First-principles data

PbB2GeO6 (R-3) by DFT (PBE) → atomic volume 11.6 A^3/atom
In2TeSe (#123), at 3 gigapascals by DFT-LDA → atomic volume 23.5 A^3/atom
rhombohedral germanium(II) selenide, +2% equibiaxial strain in (0001) by rSCAN (remark: doubtful: it relaxed to a cell whose proportions differ from the given one's by over 8%) → atomic volume 24.0 A^3/atom [experiment: unstrained GeSe (Pnma): volume 22.57 Å³/atom (diffraction)]
LaLuSi2O7 (#5) by PET-OMAD-S+D3(BJ) (machine-learned potential) → atomic volume 13.5 A^3/atom
SnGe3Se4 (C2/m) by r2SCAN meta-GGA → atomic volume 23.6 A^3/atom
InFeO3 (#155), uniaxially strained by +1.5% along [0001] by SevenNet-0 (machine-learned potential) → atomic volume 12.0 A^3/atom [experiment: unstrained InFeO3 (P63/mmc): volume 11.67 Å³/atom (296 K, diffraction)]
TaNbBi2 (Imm2) by DFT-LDA → atomic volume 22.2 A^3/atom
Li2V3BiO8 (C2/c) by PBE+U → atomic volume 12.7 A^3/atom
Mg2ZnO3 (#12) by PET-OMAD-S (machine-learned potential) → atomic volume 9.5 A^3/atom
TaNbN2 (#156) by PET-OMAD-S (machine-learned potential) → atomic volume 12.8 A^3/atom
In4PAsSb2 (R3m) by DFT (PBE) → atomic volume 32.2 A^3/atom
PtGe2 (platinum digermanide) (#58) by r2SCAN meta-GGA → atomic volume 17.7 A^3/atom [experiment: volume 17.39 Å³/atom (diffraction)]
Ti2CrN3 (#71), +1.6% equibiaxial strain in (001) by SevenNet-0 (machine-learned potential) → atomic volume 9.4 A^3/atom
HScO2 (#205) by DFT (PBEsol) → atomic volume 8.7 A^3/atom
W3Ti (#65) by MACE-MPA-0 (machine-learned potential) → atomic volume 16.1 A^3/atom
B2 YZn, at 2 gigapascals by DFT (PBE) → atomic volume 22.2 A^3/atom [experiment: YZn (Pm-3m) at ambient pressure: volume 22.90 Å³/atom (diffraction)]